Calculated properties

FeB<sub>4</sub> (Pnnm, #58), (010) surface, 5.3 Å film
functional: LDA
remark: doubtful: it includes the strain energy of another functional's geometry
surface energy γ: 4.5 J/m2

Ru<sub>2</sub>Al<sub>3</sub>, (001)-oriented slab, about 7 Å thick, with Cu for the outermost Al
functional: PBE
work function: 4.7 eV

Zr<sub>3</sub>Te<sub>2</sub>S (R32, #155), (10-10) surface, 3.7 Å film
functional: PBEsol
remark: doubtful: it includes the strain energy of another functional's geometry
surface energy γ: 1.1 J/m2

SnGeSSe (R3m), (11-20) surface, 6.0 Å film
functional: HSE06@PBE
calculated electronic band gap: 1.3 eV

Pb<sub>4</sub>Sn<sub>4</sub>S<sub>4</sub>TeSe<sub>3</sub> (R3m, #160)
functional: PBEsol
V/N: 26 Å^3/atom

KLaTi2O6 (I-42m)
functional: LDA
formation energy from the elements: -3.4 eV per atom

Ga<sub>3</sub>Al<sub>2</sub>As<sub>4</sub>Sb (Imm2, #44), (010) surface, 6.2 Å film
functional: PBEsol
calculated electronic band gap: 0.0 eV

K<sub>2</sub>Ag<sub>8</sub>Te<sub>3</sub>Se<sub>3</sub> (Pmm2, #25), lanthanum on the potassium site (19-fold site), 1 in 4
functional: PBEsol
ΔE<sub>sub</sub>: -1.9 eV

B<sub>2</sub>PSb (P3m1, #156), (11-20) surface, 8.7 Å film
functional: revPBE
remark: doubtful: it includes the strain energy of another functional's geometry
surface energy γ: 0.7 J/m2

LiAg (R-3m, #166), (10-10) surface, 4.2 Å film
functional: PET-OMAD-S (machine-learned potential)
surface energy γ: 0.9 J/m2

SnSSe (P3m1, #156), neutral vacancy on the selenium sublattice (site 1 of 4), 36-atom cell
functional: HSE06@PBE
calculated widest band gap in the vicinity of the Fermi level: 0.905 eV
calculated energy gap between occupied and unoccupied states: 0.905 eV
measured: SnSSe (alloy, P-3m1): band gap = 1.59 eV (nanostructure, diffuse reflectance)

Ta (Im-3m), (001) surface, 6.6 Å film
functional: AM05
DOS within ~0.2 eV of E<sub>F</sub>: 1.248 states/eV per atom